The (100) facet of ordered Hf0.5Ti0.5O2 [C2/m] (film thickness 10.3 Å) was studied in DFT-PBEsol (remark: doubtful: it includes the strain energy of another functional's geometry), where its surface formation energy equals 1.09 J m⁻².

Within PET-OMAD-S (machine-learned potential), the (11-20) facet of diniobium carbide [P-3m1] (film thickness 7.8 Å) is found to have a surface formation energy of 3.05 J m⁻².

Within DFT-PBEsol, As-site Ge in B2SbAs [P-4m2] (25% Ge doping) is found to have a calculated largest energy gap near the Fermi level of 0.643 eV and a calculated E_gap (HOMO-LUMO) of 0.000 eV.

The (11-20) facet of ordered CdS0.5Se0.5 [P3m1] (film thickness 8.4 Å) was studied in hybrid DFT (HSE06), where its ionization potential equals 6.57 eV.

In2GaN3 [P3m1] was studied in DFT-PBEsol, where its lattice constant a equals 3.416 Å and its c-axis lattice parameter equals 16.75 Å.

Within DFT-PBE, the (11-20) facet of AuSbTe2 [R3m] (film thickness 4.2 Å) is found to have a calculated minimum direct band gap of 0.155 eV.

The (110) surface of KFe2S3 [Cmcm] (20.0 Å film) was studied in PET-OMat-S (machine-learned potential), where its surface formation energy equals 0.10 J m⁻².

ordered Ta0.5Nb0.5N [Pmm2] was studied in DFT (LDA), where its DOS within ~0.4 eV of E_F equals 0.098 states/eV per atom.

The (10-10) surface of TiTaC2 [R-3m] (5.4 Å film) was studied in MACE-MPA-0 (machine-learned potential), where its surface formation energy equals 3.58 J m⁻².

Within WC, a (110) film of MgTaN2 (magnesium tantalum nitride) (~9 Å slab cut parallel to {100} of the cubic parent structure, with Ca occupying the outermost Mg sites) is found to have an E_vac − E_F of 0.59 eV.

Within DFT-PBE, the (100) facet of Ru-Cu-Al compound RuCuAl4 [I422] (film thickness 11.9 Å) is found to have a DOS within ~0.2 eV of E_F of 0.508 states/eV per atom.

Within PBE+D3(BJ), the (100) facet of ordered Mg0.25Zn0.75S [Pmn21] (film thickness 9.6 Å) is found to have a calculated band gap of 3.14 eV. Experimentally, Mg0.25Zn0.75S (alloy, P63mc) has a band gap of 3.95 eV (film, 300 K, optical transmission).

Within DFT-PBEsol, the (110) facet of bcc gold (film thickness 11.5 Å) is found to have a ⟨d_NN⟩ of 2.805 Å, a separation of the film's two opposite outermost atomic planes of 9.163 Å and a minimum interatomic distance of 2.804 Å.

the Ag-Ni-Au-Sn compound AgNiAu2Sn2 [Cmcm] was studied in PET-OMat-S (machine-learned potential), where its volume per atom equals 20.0 Å^3/atom.

Within DFT-PBE, CdHg5SeS5 [Pm] is found to have a calculated band gap of 0.00 eV.

The (010) facet of ordered PbSe0.4Te0.6 [C2/m] (film thickness 9.5 Å) was studied in DFT-PBEsol, where its ⟨d_NN⟩ equals 3.037 Å, its separation of the film's two opposite outermost atomic planes equals 6.346 Å and its minimum interatomic distance equals 2.920 Å.

Within DFT-PBEsol, RhPt [R-3m] is found to have a DOS within ~0.4 eV of E_F of 1.550 states/eV per atom.

Within DFT (r2SCAN), the (010) facet of Ta2NbN3 (tantalum niobium nitride) [Imm2] (film thickness 9.0 Å) is found to have an E_vac − E_F of 4.55 eV.

GeC7 [P-43m] was studied in PET-OMat-S (machine-learned potential), where its formation energy per atom equals 0.69 eV atom⁻¹.

the Y-Rh compound YRh2 [Fd-3m] was studied in DFT (LDA), where its DOS within ~0.4 eV of E_F equals 0.722 states/eV per atom.

Within PET-OMat-S+D3(BJ) (machine-learned potential), the (110) surface of beta-HgS [F-43m] (6.2 Å film) is found to have a surface formation energy of 0.39 J m⁻².

The (001) facet of Sc2InN3 (scandium indium nitride) [Immm] (film thickness 19.2 Å) was studied in DFT-PBEsol, where its surface formation energy equals 2.75 J m⁻².

The (100) facet of Ga6P5As [C2] (film thickness 11.8 Å) was studied in HSE06@PBE, where its CBM depth below vacuum equals 3.92 eV.

LiAgF4 (lithium silver fluoride) [P21/c] was studied in SevenNet-l3i5 (machine-learned potential), where its formation energy per atom equals -1.71 eV atom⁻¹.

The (010) facet of Cd3SeTe2 [Imm2] (film thickness 20.2 Å) was studied in DFT-PBEsol, where its surface formation energy equals 0.27 J m⁻².

Substitutional Zr in bcc lithium (1/54 substitution) was studied in DFT (LDA), where its DOS within ~0.4 eV of E_F equals 0.549 states/eV per atom.

A (110) film of CoSi2 (about 10 Å thick, with W for the outermost Co) was studied in DFT-PBEsol, where its calculated band gap equals 0.00 eV.

Within DFT-PBE, a neutral N vacancy (site 2 of 4) in Zn2GeSiN4 [Pc] (32-atom cell) is found to have a M_tot per cell of 1 μ_B and a maximum site-projected spin moment of 0.141 μ_B.

Se substituting for Cl (next to 1 Ag and 5 Li) in Li4AgCl5 [I4/mmm] (20% Se) was studied in revPBE (remark: doubtful), where its M_tot per cell equals 0.003 μ_B and its maximum site-projected spin moment equals 0.001 μ_B.

Within DFT-PBEsol, a neutral single vacancy in cerium [Fm-3m] (27-atom supercell, elemental reference states) is found to have a formation energy of 1.50 eV.

Within DFT (LDA), ordered Mg0.5Zn0.5O [P3m1] is found to have a calculated largest energy gap near the Fermi level of 1.661 eV and a calculated E_gap (HOMO-LUMO) of 1.661 eV. As measured, Mg0.5Zn0.5O (alloy) has a band gap of 4.5 eV (film, metastable solid solution).

Within DFT (r2SCAN), the (001) facet of MoAlB MAB phase (film thickness 7.7 Å) is found to have a ⟨d_NN⟩ of 2.147 Å, a separation of the film's two opposite outermost atomic planes of 6.357 Å and a minimum interatomic distance of 1.745 Å.